First-principles data

| formula | symmetry | system | theory | remark | result | experiment |
|---|---|---|---|---|---|---|
| HfPtSe2Te2 | No. 12 | - | DFT-HSE06 | - | calculated energy band gap 0.00 eV | - |
| titanium tritelluride | No. 123 | on the lattice of SnTe3 | SCAN+rVV10 | - | average DOS within approximately ±0.2 eV of the Fermi level 0.506 states/eV per atom; spin polarization near EF 45.60 %; maximum site-projected spin moment 1.684 Bohr magnetons | - |
| C5H5Br5 | No. 14 | at 8 GPa | v2-sregTM | - | calculated smallest valence-to-conduction band gap at the same k-point 3.481 eV | - |
| VO2 | Pa-3 | - | DFT-r2SCAN | - | average volume per atom 9.1 Å³/atom | VO2 (P21/c): volume = 9.84 Å³/atom (diffraction) |
| HfTi2Zn2Al2 | C2/m | +0.75% biaxial strain in the (001) plane | DFT-HSE06 | - | average volume per atom 16.7 Å³/atom | - |
| TiPdAu6 | C2/m | +2% uniaxial strain along [100] | SevenNet-0 (machine-learned potential) | - | average volume per atom 17.4 Å³/atom | - |
| Ir8AgAu | No. 10 | - | DFT-r2SCAN | - | average nearest-neighbor distance at the 12-coordinate Ir site 2.739 angstrom | - |
| Zn7CuO8 | P4/mmm | +1% biaxial strain in the (110) plane | DFT-r2SCAN | - | average DOS within approximately ±0.4 eV of the Fermi level 0.073 states/eV per atom; spin polarization near EF -80.13 %; maximum site-projected spin moment 0.643 Bohr magnetons; energy relative to the unstrained structure 1.875 meV/atom; average in-plane normal stress (+ tensile, − compressive) 3.055 GPa | - |
| RuCrAs2 | Pmc21 | - | SevenNet-0 (machine-learned potential) | - | E_f -0.27 eV per atom | - |
| Ag4In4S6TeSe | No. 1 | - | DFT-HSE06 | - | calculated smallest valence-to-conduction band gap at the same k-point 1.294 eV | - |
| Si2C3 | No. 12 | - | GFN1-xTB (tight binding) | - | me* 0.77 m_e | - |
| Zr2WS2Se4 | P3m1 | - | r2SCAN+rVV10 | - | average volume per atom 22.9 Å³/atom | - |
| CePt | No. 63 | +2.4% uniaxial strain along [100] | DFT-r2SCAN | - | net magnetic moment μ 0.40 μB per atom | - |
| SnGeSi4N8 | No. 6 | -1% uniaxial strain along [100] | DFT-PBEsol | - | me* 0.43 m_e | - |
| Fr2NaLiSe2 | P-4m2 | +1.5% uniaxial strain along [100] | r2SCAN+rVV10 | - | calculated smallest valence-to-conduction band gap at the same k-point 2.376 eV | - |
| TaPd2Al | P63/mmc | - | DFT-r2SCAN | - | average volume per atom 16.0 Å³/atom | - |
| TaTi2SiC4 | No. 156 | - | DFT-HSE06 | - | calculated energy band gap 0.00 eV | - |
| Pu2SOF2 | No. 115 | P-4m2 order with 67% unlike pairs | DFT-PBEsol | - | length of lattice vector a 4.103 angstrom; c-axis lattice parameter 5.918 angstrom; D_calc 9.572 g/cc; mean nearest-neighbour distance 2.499 angstrom | - |
| MoMn3Pd12 | P4/mmm | - | DFT-r2SCAN | - | average DOS within approximately ±0.4 eV of the Fermi level 0.707 states/eV per atom; spin polarization near EF -0.96 %; maximum site-projected spin moment 4.188 Bohr magnetons | - |
| C8H7SbO2 | No. 4 | - | HSEsol | - | calculated energy band gap 3.13 eV | - |
| C14H8Hg2I4S6 | P-1 | +0.75% biaxial strain in the (001) plane | HSE06+D3 | - | calculated energy band gap 2.70 eV | - |
| rutile-type iridium oxide | - | - | PET-OMAD-S (machine-learned potential) | - | average volume per atom 10.5 Å³/atom | volume = 10.68 Å³/atom (diffraction) |
| lanthanum ferrite | No. 167 | spins 90° spiral | DFT-PBEsol | - | average DOS within approximately ±0.4 eV of the Fermi level 0.630 states/eV per atom; maximum site-projected spin moment 2.440 Bohr magnetons | LaFeO3 (orthorhombic perovskite, Pnma): ordered moment = 4.6 μB (for Fe) |
| Pb4SSe2Te | No. 67 | - | DFT-r2SCAN | - | median of the optical transition energies 2.741 eV; configurational energy (I-4m2 ordering taken as zero) -5.100 meV/atom | - |
| Li3NbS2Se2 | Cmm2 | +0.8% biaxial strain in the (100) plane | r2SCANh | - | calculated smallest valence-to-conduction band gap at the same k-point 3.735 eV | - |
| NiIr7 | No. 139 | on the lattice of NiCu7 | DFT-r2SCAN | - | mean nearest-neighbour distance 2.497 angstrom; average nearest-neighbor distance at the 12-coordinate Ir site 2.520 angstrom | - |
| PtNi3Ge2 | No. 156 | - | DFT-PBEsol | - | average volume per atom 12.7 Å³/atom | - |
| C18H12As4 | No. 2 | - | r2SCAN+D3(BJ) | doubtful: the cells may differ in a second way, such as a distortion that only some of them made, so their differences needn't come from the stated change | hole effective mass mh* harmonically averaged over directions 0.781 m_e | - |
| C6H4N2O4 | P21/c | - | r2SCAN+D3(BJ) | - | average volume per atom 10.1 Å³/atom | volume = 10.42 Å³/atom (diffraction) |
| GeSnC | No. 46 | at 9 GPa | DFT-r2SCAN | - | length of lattice vector a 2.697 angstrom; lattice parameter b 5.743 angstrom; c-axis lattice parameter 12.64 angstrom; D_calc 6.897 g/cc; mean nearest-neighbour distance 1.966 angstrom; average first-shell bond length around the Sn site 2.354 angstrom | - |
| C12H10Cl2HgN2O4 | No. 2 | -4.5% biaxial strain in the (001) plane | r2SCAN+D3(BJ) | doubtful | hole effective mass mh* harmonically averaged over directions 1.839 m_e | - |
| CuCr5Se8 | No. 216 | +1.2% biaxial strain in the (001) plane | MACE-MPA-0 (machine-learned potential) | - | average volume per atom 21.2 Å³/atom | - |